SmSbTe [P4/nmm]
functional: DFT (PBE)
density: 7.305 g/cm³
mean nearest-neighbour distance: 3.160 Å
lattice parameter a: 4.389 Å
lattice parameter c: 9.436 Å
mean Sm-site bond distance (CN = 9): 3.329 Å

NbMoS2Se2 [R3m]
functional: GFN1-xTB (tight binding)
elastic stiffness constant C33: 99.23 GPa
elastic stiffness constant C44: 4.76 GPa
ν_VRH: 0.337

CdZnSi2S6 [R3]
functional: DFT (PBEsol)
remark: doubtful
harmonic average of the effective mass of holes over crystal directions: 0.667 m_e

Ge2Bi2S5 [Cm]
functional: DFT (PBEsol)
formation energy from the elements: -0.30 eV per atom

CuSbF2I2 [P4mm]
functional: SevenNet-0 (machine-learned potential)
remark: doubtful: it includes the strain energy of another functional's geometry
formation energy from the elements: -1.08 eV per atom

barium titanium manganese oxide (Ba2TiMnO6) [P4/mmm]
functional: DFT (PBE)
remark: not the ground state
D(EF): 0.086 states/eV per atom
degree of spin polarisation around EF: 100 %
highest spin moment of any atom: 2.408 μ_B

sodium gold indium phosphide (Na2AuInP2) [P-4m2]
functional: PW91
atomic volume: 21.7 A^3/atom

indium arsenide (InAs) [Pa-3]
functional: PET-OMat-S (machine-learned potential)
bulk modulus K: 46 GPa
observed: InAs (F-43m): bulk modulus 59.1 GPa (300 K, average of literature values)

delta′-Ti2N, -1.6% biaxial strain in the (001) plane
functional: GFN1-xTB (tight binding)
strain energy: 4.146 meV atom⁻¹
mean biaxial stress (tension positive): -3.874 GPa

B4AsSb3 [P-4m2]
functional: DFT (PBE)
density: 5.811 g/cm³
mean nearest-neighbour distance: 2.225 Å
lattice parameter a: 3.654 Å
lattice parameter c: 10.35 Å
mean B-site bond distance (CN = 4): 2.239 Å

VZrTi2N4 [C2/m]
functional: DFT-LDA
DOS within ~0.2 eV of EF: 0.458 states/eV per atom
degree of spin polarisation around EF: -3.45 %
highest spin moment of any atom: 0.666 μ_B

lithium bismuth oxide (LiBiO3) [R-3c]
functional: SevenNet-0 (machine-learned potential)
remark: without LO-TO splitting
top zone-centre optical mode: 573 cm-1

cubic BaSnO3 [Pm-3m], +1% uniaxial strain along [001]
functional: r2SCAN meta-GGA
strain energy: 0.984 meV atom⁻¹
axial stress under uniaxial loading (tensile positive): 2.362 GPa

ZnCO3 [R-3c], on the lattice of CdCO3
functional: DFT (PBE)
electron effective mass m*: 0.55 m_e

Hf2WSiO8 [Pm]
functional: PW91
DOS within ~0.4 eV of EF: 0.231 states/eV per atom

lead hafnium titanium oxide (Pb2HfTiO6) [Fm-3m], -1.2% uniaxial strain along [110]
functional: mBJ
remark: doubtful
harmonic average of the effective mass of holes over crystal directions: 0.549 m_e

thorium silicide (ThSi) [P6_3/mmc], started as NiAs type
functional: r2SCAN+SOC
formation energy from the elements: -0.44 eV per atom
observed: ThSi (Pnma): formation enthalpy -126 kJ/mol, or -0.653 eV/atom (298 K)

Cs2FI [R-3m]
functional: DFT (PBE)
elastic stiffness constant C33: 21.87 GPa
elastic stiffness constant C44: 7.82 GPa
harmonic average of the effective mass of holes over crystal directions: 1.527 m_e

Ir8GeSi7 [Cm], on the lattice of Ni8GeSi7
functional: DFT (PBEsol)
calculated bandgap energy: 0.00 eV

beta-MnO2 [P42/mnm], -1.5% biaxial strain in the (001) plane
functional: PET-OMat-S (machine-learned potential)
strain energy: 4.754 meV atom⁻¹
mean biaxial stress (tension positive): -5.344 GPa

intermetallic IrCuAl6 [P-6m2]
functional: r2SCAN meta-GGA
DOS within ~0.2 eV of EF: 0.304 states/eV per atom

aluminum phosphide (AlP) [F-43m], on the lattice of AlAs
functional: r2SCAN meta-GGA
calculated lowest direct bandgap: 2.950 eV
observed: unstrained AlP (F-43m): smallest direct gap 3.62 eV (experimental value from Madelung's handbook)

magnesium zirconium oxide (MgZrO3) [Cm], -3.6% biaxial strain in the (001) plane, other dimensions held
functional: HSE06@PBE
calculated bandgap energy: 4.75 eV

Zn2Hg3SeTe4 [Imm2]
functional: PET-MAD-S 1.6 (machine-learned potential)
G_Hill: 16.97 GPa
Young's modulus (Voigt–Reuss–Hill average): 45.05 GPa
ν_VRH: 0.327
longitudinal acoustic velocity (polycrystalline average): 3.076 km s⁻¹
speed of sound (shear waves, polycrystal): 1.559 km s⁻¹
θD^el: 164.8 K

FeB-type YNi, +1.6% biaxial strain in the (001) plane
functional: MACE-MPA-0 (machine-learned potential)
atomic volume: 20.6 A^3/atom
observed: unstrained YNi (Pnma): volume 20.34 Å³/atom (diffraction)

dreyerite (BiVO4), at 6 GPa
functional: GLLB-SC
calculated lowest direct bandgap: 3.329 eV

Zr3Si3N8 [P-6]
functional: PET-MAD-S 1.6+D3(BJ) (machine-learned potential)
bulk modulus K: 112 GPa

3R-MoS2, at 2 GPa
functional: PET-MAD-S 1.6+D3(BJ) (machine-learned potential)
softest optical mode frequency at q = 0 (negative if unstable): 266.9 cm-1

cubic ZrO2 [Fm-3m]
functional: SevenNet-0 (machine-learned potential)
energy relative to the P21/c phase: 66.21 meV atom⁻¹

H2NiO2 [P3m1]
functional: rev-vdW-DF2
remark: not the ground state
atomic volume: 8.1 A^3/atom
observed: H2NiO2 (P-3m1): volume 7.80 Å³/atom (293 K, diffraction)

CO2 [P4_32_12]
functional: PBE0
calculated bandgap energy: 9.64 eV

tantalum manganese boride (TaMn2B6) [P6/mmm]
functional: DFT (PBEsol)
calculated bandgap energy: 0.00 eV